According to r2SCAN+U, Ni₅Sr₆O₁₅ [P321, no. 150] has a calculated band gap of 1.3 eV.

At the HSE06 hybrid DFT level, Bi₃DyPbSi₃O₁₃ [P6₃, no. 173] (remark: 4f levels left out) shows a calculated band gap of 5.0 eV.

According to r2SCAN meta-GGA, orthorhombic LaGaO3 [Pnma] has a calculated band gap of 4.4 eV. When LaGaO3 (Pnma) is measured, the band gap is 4.4 eV (orthorhombic perovskite).

At the HSE06 hybrid DFT level, NbTaAg₂O₆ [R3, no. 146] shows a calculated band gap of 3.6 eV.

At the DD-r2SCANH with spin-orbit coupling level, InAlSe3 [Cm] shows a calculated band gap of 2.1 eV.

According to G0W0 with spin-orbit coupling, Cd₄OS₃ [Pmn2₁, no. 31] has a calculated band gap of 1.9 eV.

According to r2SCAN meta-GGA, ZnSiAsP [I2₁2₁2₁, no. 24] has a calculated band gap of 1.4 eV.

According to HSE06 hybrid DFT, ordered Hg₀.₅Cd₀.₅S [P4̄m2, no. 115] has a calculated band gap of 1.2 eV.

At the HSE06 hybrid DFT level, ZnAl2Te4 [I-4] shows a calculated band gap of 2.5 eV.

According to DFT (PBEsol), Nb₄BAs₃ [P6₃/mmc, no. 194] has a calculated band gap of 0.0 eV.

At the r2SCAN meta-GGA level, PtSr₄Sb₂ [I4̄2d, no. 122] shows a calculated band gap of 0.9 eV.

At the r2SCAN+rVV10 level, ZrY₃O₆ [R3̄, no. 148] shows a calculated band gap of 0.2 eV.

According to PBE0, hexagonal Li₂O₂ has a calculated band gap of 5.5 eV. In the lab, Li2O2 (P63/mmc) shows an optical gap of 3.0 eV (powder, 295 K, UV/Vis diffuse reflectance).

According to r2SCAN meta-GGA, Pd₅BH₄ [C2/m, no. 12] has a calculated band gap of 0.0 eV.

At the DFT (PBEsol) level, CaAu2Si2 [I4/mmm] shows a calculated band gap of 0.0 eV.

According to r2SCAN+rVV10, SF₇B [P2₁2₁2₁, no. 19] has a calculated band gap of 6.2 eV.

According to HSE06 hybrid DFT, LaLi₆Sb₃ [R3̄m, no. 166] has a calculated band gap of 0.5 eV.

At the HSE06 hybrid DFT level, SnBe₂SiP₄ [I4̄, no. 82] shows a calculated band gap of 1.6 eV.

At the r2SCAN meta-GGA level, In₃Au₂ [P3̄m1, no. 164] shows a calculated band gap of 0.0 eV.

At the HSE06 hybrid DFT level, CoTb₂GeO₆ [P2₁/c, no. 14] (remark: 4f levels left out) shows a calculated band gap of 4.3 eV.

At the HSE06 hybrid DFT level, NaAsSe2 [Cc] shows a calculated band gap of 1.8 eV. Measurements on NaAsSe2 (Pc) find a band gap of 1.75 eV (powder, optical absorption edge).

At the r2SCAN meta-GGA level, VO₂F [Cc, no. 9] shows a calculated band gap of 1.8 eV.

According to G0W0 with spin-orbit coupling, Mg₃Si₂Te₆ [R3̄, no. 148] has a calculated band gap of 2.4 eV.

At the an optimally tuned hybrid with spin-orbit coupling level, Bi2O2S [Pnnm] shows a calculated band gap of 1.3 eV.

At the r2SCAN0 level, ReRb₃O₅ [P3₁21, no. 152] shows a calculated band gap of 5.4 eV.

At the HSE06 hybrid DFT level, Na6MnO4 [P63mc] shows a calculated band gap of 2.0 eV.

At the r2SCAN meta-GGA level, PtPdNd₂O₅ [P4₁, no. 76] (remark: 4f levels left out) shows a calculated band gap of 1.6 eV.

According to HSE06 hybrid DFT, pyrite PtN₂ has a calculated band gap of 2.5 eV.

At the TASK level, ordered Ga₀.₅Al₀.₅N [R3m, no. 160] shows a calculated band gap of 3.9 eV.

At the r2SCAN meta-GGA level, Au₃Sc₂Sb₃ [Imm2, no. 44] shows a calculated band gap of 0.2 eV.

At the HSE06 hybrid DFT level, AlSi₃C₃N [P3m1, no. 156] shows a calculated band gap of 3.1 eV.

According to HSE06 hybrid DFT, Sr2HgS3 [I4/mmm] has a calculated band gap of 0.8 eV.